DFT results

Q: What does r²SCAN give for C40 CrSi2 (P6222) (+4.5% uniaxial strain along [11-20])?
A: The lowest q = 0 optical phonon frequency ν_opt (minus sign if imaginary) is 200.3 cm⁻¹.

Q: What does GGA-PBEsol give for Cd2Zn2Se3Te (Pm)?
A: The compression modulus is 53 GPa.

Q: What does SCAN give for Pd3Ni3Ge2Si (P-62m)?
A: The computed band gap is 0.0 eV.

Q: What does vdW-DF2 give for Cs2NaCaF6 (Fm-3m) (at 6 GPa) (remark: without LO-TO splitting)?
A: The highest phonon wavenumber at q = 0 (without LO–TO splitting) is 433 cm⁻¹.

Q: What does BLYP give for chalcopyrite magnesium silicon phosphide (-1% uniaxial strain along [110])?
A: The V/N is 22 Å³/atom.
Experimentally, unstrained MgSiP2 (I-42d) has a volume of 20.65 Å³/atom (diffraction).

Task: estimate the SCAN result for MgZn3S4 (P-43m).
Answer: V/N 20 Å³/atom

Task: estimate the HSE result for MgSc2In (P4/mmm).
Answer: DOS within ~0.2 eV of E_F 0.500 states/eV per atom, average Fermi velocity 4.421 10⁵ m/s, modulus of rigidity (Hill average) 43.30 GPa, Hill-averaged Young's modulus 105.8 GPa, elastic stiffness constant C11 114.6 GPa and elastic stiffness constant C12 24.75 GPa

Q: What does r²SCAN give for Ca3GeO5 (P-43m)?
A: The V/N is 14 Å³/atom.